When Ca₁₄Mg₄SN₁₁ (P1) is calculated with HSE, the computed max. energy gap near EF is 1.145 eV, the computed energy separation between the highest filled and lowest empty states is 0.573 eV and the maximum atom-resolved spin moment is 0.046 μB.
When BaTiO3 (C2/m) is calculated with HSE, the computed max. energy gap near EF is 5.408 eV and the computed energy separation between the highest filled and lowest empty states is 5.408 eV. In the lab, BaTiO3 (perovskite, P4mm) shows a band gap of 3.3 eV (approximate).
When the neutral Ar interstitial in thallium tetracyanoborate (C2/c) (40 atoms per supercell) is calculated with HSE, the computed max. energy gap near EF is 6.473 eV and the computed energy separation between the highest filled and lowest empty states is 6.473 eV.
When a Ti dopant on a Ta site in tantalum dioxyfluoride (Imma) (site fraction 1/8) is calculated with HSE, the computed max. energy gap near EF is 3.000 eV, the computed energy separation between the highest filled and lowest empty states is 0.273 eV, the net spin magnetic moment per cell is 1 μB and the maximum atom-resolved spin moment is 0.259 μB. Experimentally, undoped TaO2F (Pm-3m) has an optical gap of 4.1 eV (powder, diffuse reflectance).
When the neutral Y vacancy in a sheet of YHSe₂ (32 atoms per supercell) is calculated with HSEsol, the computed max. energy gap near EF is 1.097 eV, the net spin magnetic moment per cell is 1 μB and the maximum atom-resolved spin moment is 0.149 μB.
We ran r²SCAN-L on Cd₄HgZn₃Se₈ (P3m1) and found that its computed max. energy gap near EF is 0.507 eV and its computed energy separation between the highest filled and lowest empty states is 0.507 eV.
When Bi substituting for Y in fergusonite YNbO4 (C2/c) (1 in 4) is calculated with GGA-PBEsol, the computed max. energy gap near EF is 3.057 eV and the computed energy separation between the highest filled and lowest empty states is 3.057 eV. When undoped YNbO4 (monoclinic fergusonite, C2/c) is measured, the band gap is 4.55 eV (powder, UV-vis diffuse reflectance).
We ran HSE on an I dopant on a Te site (next to 6 Pb) in Pb₃SnSe₂Te₂ (R3m) (site fraction 1/8) and found that its computed max. energy gap near EF is 0.575 eV and its computed energy separation between the highest filled and lowest empty states is 0.000 eV.
When an Al dopant on a Mn site in Ba₂MnS₃ (Pnma) (x_Al = 25%) is calculated with HSE (remark: not the ground state; doubtful: the moment doesn't fit the electron count, so bands are partly filled on this k-mesh), the computed max. energy gap near EF is 1.891 eV, the computed energy separation between the highest filled and lowest empty states is 0.000 eV, the net spin magnetic moment per cell is 15 μB and the maximum atom-resolved spin moment is 4.422 μB.
When AlSeAt (C2/m) is calculated with WC, the computed max. energy gap near EF is 1.051 eV and the computed energy separation between the highest filled and lowest empty states is 1.051 eV.
We ran r²SCAN+rVV10 on Ni₄ZnO₅ (C2/m) (remark: not the ground state) and found that its computed max. energy gap near EF is 1.331 eV and its computed energy separation between the highest filled and lowest empty states is 1.331 eV.
When PZT 50/50 (P4mm) is calculated with PBE0, the computed max. energy gap near EF is 3.739 eV and the computed energy separation between the highest filled and lowest empty states is 3.739 eV.
We ran HSE on a S dopant on a Se site in Ge₃SeTe₂ (P3m1) (site fraction 1/4) and found that its computed max. energy gap near EF is 0.694 eV and its computed energy separation between the highest filled and lowest empty states is 0.694 eV.
We ran GGA-PBEsol on a Sr dopant on a Sc site in CaScCuS₃ (Cmcm) (site fraction 1/6) and found that its computed max. energy gap near EF is 0.900 eV and its computed energy separation between the highest filled and lowest empty states is 0.000 eV.
When InSbCl₆ (P312) is calculated with HSE06+D3(BJ), the computed max. energy gap near EF is 3.752 eV and the computed energy separation between the highest filled and lowest empty states is 3.752 eV.
When CdZn₇S₆Se₂ (P3m1) is calculated with r²SCANh, the computed max. energy gap near EF is 2.556 eV and the computed energy separation between the highest filled and lowest empty states is 2.556 eV.